{"compound": "molybdenum phosphide (Mo2P)", "space_group": "I4/mcm", "method": "DFT-r2SCAN", "mean atomic volume [Å³/atom]": 14.0}
{"compound": "Ru2NiAl3 intermetallic", "space_group": "P4/mmm", "system": "-0.8% [001] uniaxial strain", "method": "DFT-r2SCAN", "mean atomic volume [Å³/atom]": 12.8}
{"compound": "Co3PtAl4 intermetallic", "space_group": "Im-3m", "method": "DFT-r2SCAN", "remark": "doubtful", "mean atomic volume [Å³/atom]": 12.3}
{"compound": "Pb3SnS2Se2", "space_group": "Pmm2", "system": "+1.5% [100] uniaxial strain", "method": "DFT-HSE06", "mean atomic volume [Å³/atom]": 27.8}
{"compound": "C8H4As2", "space_group": "P2_1/c", "system": "external pressure of 4.5 GPa", "method": "r²SCAN+D3(BJ)", "mean atomic volume [Å³/atom]": 11.4}
{"compound": "AlB2N3", "space_group": "Cm", "method": "rev-vdW-DF2", "mean atomic volume [Å³/atom]": 9.2}
{"compound": "Cs2NaSbF6", "space_group": "Fm-3m", "method": "DFT-HSE06", "mean atomic volume [Å³/atom]": 19.2}
{"compound": "Au3In2 intermetallic", "space_group": "P-3m1", "method": "DFT-r2SCAN", "mean atomic volume [Å³/atom]": 21.3}
{"compound": "La2Au6Al", "space_group": "P-3m1", "system": "-1.6% uniaxial strain along [0001]", "method": "MACE-MPA-0 (machine-learned potential)", "mean atomic volume [Å³/atom]": 22.2}
{"compound": "Cd5Ir6Al intermetallic", "space_group": "Immm", "method": "N12", "mean atomic volume [Å³/atom]": 16.0}
{"compound": "Ni3CuAl2 intermetallic", "space_group": "P3m1", "system": "+1.2% biaxial strain parallel to (11-20)", "method": "MACE-MPA-0 (machine-learned potential)", "mean atomic volume [Å³/atom]": 12.3}
{"compound": "HfTiCr4", "space_group": "Pmma", "system": "-3% uniaxial strain along [100]", "method": "PET-OMat-S (machine-learned potential)", "mean atomic volume [Å³/atom]": 14.0}
{"compound": "1T-TaSe2", "space_group": "P-3m1", "method": "r²SCAN+D3(BJ)", "mean atomic volume [Å³/atom]": 22.0, "experiment": "TaSe2 (P63/mmc): volume = 21.58 Å³/atom (diffraction)"}
{"compound": "zirconium zinc carbide (Zr5Zn2C3)", "space_group": "R-3m", "method": "DFT-r2SCAN", "mean atomic volume [Å³/atom]": 16.3}
{"compound": "InSb4S7", "space_group": "P-3m1", "method": "optPBE-vdW", "mean atomic volume [Å³/atom]": 25.2}
{"compound": "HfSnSe4", "space_group": "P-3m1", "system": "-1% biaxial strain in the (0001) plane", "method": "rev-vdW-DF2", "mean atomic volume [Å³/atom]": 25.4}